| formula | symmetry | case | measured | method | remark | result |
|---|---|---|---|---|---|---|
| GaCsS2-mC16(110) slab | - | - | - | r2SCAN+rVV10 | - | surface formation energy 0.21 J/m² |
| tetragonal Mn2Sb | P4/nmm | - | ordered moment = 2.13 μB (single crystal, for Mn, single-crystal neutron diffraction extrapolated to 0 K), saturation magnetisation = 0.29 T (tetragonal Fe2As type, 298 K) | r2SCAN meta-GGA | the magnetic order is undecided | maximum local magnetic moment 4.24 μ_B; μ0M 0.18 T; magnitude of the spin polarization at the Fermi level 52 %; energy advantage of parallel spin alignment over the best alternative arrangement -70 meV per magnetic atom |
| PrRbO2 | R-3m | - | - | r2SCAN meta-GGA | 4f levels left out | calculated Eg 3.82 eV |
| ZnNi9O10 | P-1 | (120) surface | - | RPBE | - | hydrogen adsorption energy calculated with the RPBE functional 0.27 eV |
| K2CuNbSe4 | Fddd | - | - | derived from HSE06, and from the study of doping limits (r2SCAN+rVV10, against HSE06's band edges) | - | energy difference between the n-type and p-type doping limits 2.39 eV |
| Al2NbTi3(10-13) slab | P-3m1 | - | - | r2SCAN meta-GGA | - | WF 4.04 eV |
| Ti5CaBa4O15 | P4/mmm | element: O | - | r2SCAN+U | - | surface oxygen vacancy formation energy 4.75 eV |
| Mg3NF3 | Pm-3m | - | - | HSE06 hybrid DFT | - | calculated Eg 5.36 eV |
| magnesium dodecaboride (MgB12) | Fm-3m | - | - | r2SCAN meta-GGA | - | total magnetic moment per atom 0.00 Bohr magnetons per atom |
| olivine-type Ca2SiSe4(210) slab | - | - | - | r2SCAN meta-GGA | - | surface formation energy 0.55 J/m² |
| BiAg3Se4(110) slab | C2/m | - | - | r2SCAN+rVV10 | - | surface formation energy 0.56 J/m² |
| Fe6CoSi | P4/mmm | - | - | the RPA on formation and cohesion (on r2SCAN's orbitals) | from ferromagnetic hcp Co | E_f (RPA) -0.08 eV/atom |
| Ni2NdGe2(001) slab | I4/mmm | sites: 1 | - | RPA, on RPBE's structures | - | RPA adsorption energy of S -2.62 eV |
| zinc-blende silver iodide | - | - | band gap = 2.85 eV (γ), band gap = 2.8 eV (zincblende) | HSE06 hybrid DFT | - | calculated minimum vertical gap between the valence and conduction bands 2.50 eV; calculated band gap including spin-orbit coupling 2.22 eV |
| AgPd3S4 | P42/m | (110) surface | - | r2SCAN meta-GGA | - | WF 5.69 eV |
| Hg3Gd | P63/mmc | - | - | r2SCAN meta-GGA | - | density ρ 13.23 g/cc; formation energy with respect to competing phases -34 meV atom⁻¹; cohesive energy 1.76 eV/atom; density of states at the Fermi level 0.48 per eV per atom |
| Bi3O2Se3 | I4/mmm | oxygen vacancy | - | the study of a defect in DD-RSH-CAM (with r2SCAN+rVV10's lattice and size correction) | - | depth of the deepest O vacancy level from the nearest band edge (DD-RSH-CAM) 0.02 eV; donor ionisation energy EC − ED calculated with DD-RSH-CAM 0.02 eV |
| Fe3Co7 | C2/m | - | - | r2SCAN meta-GGA | - | average volume per atom 11.2 Å^3/atom |
| HgMg26Se27 | Fm-3m | - | - | HSE06 hybrid DFT | - | calculated Eg 2.14 eV |
| antiperovskite InMn3N | - | - | - | r2SCAN meta-GGA | - | formation energy of the most stable exchange antisite pair 2.34 eV |
| CuSe3Br | Pmna | - | volume = 24.80 Å³/atom (diffraction) | r2SCAN+rVV10 | - | average volume per atom 24.9 Å^3/atom |
| delafossite RhCuO2 | R-3m | - | - | HSE06 hybrid DFT | - | calculated minimum vertical gap between the valence and conduction bands 3.01 eV |
| Sm2BaTe4(100) slab | Pnma | - | - | r2SCAN+rVV10 | - | surface formation energy 0.51 J/m² |
| Hf2ON2 | P1 | interstitial copper atom | - | the study of a defect (r2SCAN, against HSE06's band edges) | - | defect formation energy (DFE) with EF at the center of the band gap, under defect-favoring growth conditions 2.03 eV; midgap interstitial formation energy E_form relative to the elemental phase 2.03 eV |
| α-Pb3V2O8 | C2 | - | - | r2SCAN meta-GGA | - | bulk modulus 38 GPa |
| Al12Fe7(011) slab | P-1 | - | - | r2SCAN meta-GGA | - | surface formation energy 1.79 J/m² |
| TiSnO4 | P-421m | ion: O, by: vacancy, directions: 3 | - | r2SCAN (on a learned potential's structures, which DFT didn't relax again where its forces were small, with any size correction from that potential's own relaxations) | - | oxygen vacancy migration energy for three-dimensional diffusion 1.66 eV |
| ordered Sc0.5In0.5N | Pmma | - | - | r2SCAN meta-GGA | - | density ρ 5.55 g/cc; formation energy with respect to competing phases 144 meV atom⁻¹; cohesive energy 5.00 eV/atom |
| ZnMg2Te3 | Cmc21 | - | - | r2SCAN meta-GGA | - | formation energy -0.88 eV/atom |
| Al5Ir3La2 | Ibam | - | - | r2SCAN meta-GGA | - | bulk modulus 125 GPa |
| Ho5CuS4 | C2/m | - | - | r2SCAN meta-GGA | - | shear elastic modulus 54 GPa; E 134 GPa |
| ordered Hg0.5Cd0.5O | C2/m | - | - | HSE06 hybrid DFT | or more | minimum same-k energy spacing from the lowest conduction band to the next near the conduction band minimum in HSE06 3 eV |